{"formula": "PbNi2V2O8", "sg": "I41cd", "xc": "r²SCAN+U", "largest atomic moment [μB]": 1.68, "magnetisation [T]": 0.00, "lead of parallel spins over the best other order [meV per magnetic atom]": -14}
{"formula": "SmMn6Sn6", "sg": "No. 191", "measured": "SmMn6Sn6 (Immm): saturation moment per atom 1 μB (2 K, magnetization isotherms)", "xc": "DFT (r2SCAN)", "remark": "4f moments left out; the magnetic order is undecided", "net moment [μB per atom]": 1.63}
{"formula": "ZrNb2C2", "sg": "No. 166", "xc": "DFT (r2SCAN)", "energy of formation [eV per atom]": -0.75}
{"formula": "gamma-Cu3SbS3", "measured": "Cu3SbS3 (phase not stated): band gap 1.83 eV (approximate value)", "xc": "DD-r²SCANH with spin-orbit coupling", "theoretical band gap [eV]": 1.84}